DFT results

At the PET-OMat-S+D3(BJ) (machine-learned potential) level, α-CO (P213) (remark: without LO-TO splitting) shows a highest phonon wavenumber at q = 0 (without LO–TO splitting) of 2132 1/cm. When CO (P213) is measured, the highest zone-centre phonon is 2139 cm⁻¹ (Raman scattering).
According to optB86b-vdW, Pb6STe5 (P-3m1) has a reciprocal of the direction-averaged inverse hole effective mass of 0.136 m0.
According to LDA, FeSeS (Pmn2_1) (remark: doubtful: it includes the strain energy of another functional's geometry) has a formation energy from the elements of -0.68 eV atom⁻¹.
At the TPSSh level, Al4NP2As (Cm) (on the lattice of Ga4NP2As) shows a computed min. direct gap of 1.032 eV.
According to PBEsol+D3(BJ), In2Ga2As3Sb (P3m1) has a computed energy band gap of 0.00 eV.
At the HISS level, Zr3CuAu2Ga3Sn3 (P-1) (-3% biaxial strain in the (010) plane) shows a cell volume per atom of 18.2 A^3/atom.
At the PBEsol level, otavite (cadmium carbonate) (at 6 GPa) shows a cell volume per atom of 10.9 A^3/atom. When CdCO3 (R-3c) at ambient pressure is measured, the volume is 11.39 Å³/atom (diffraction).
According to r2SCAN, Ta4W (R-3m) (remark: without LO-TO splitting) has a highest phonon wavenumber at q = 0 (without LO–TO splitting) of 174 1/cm.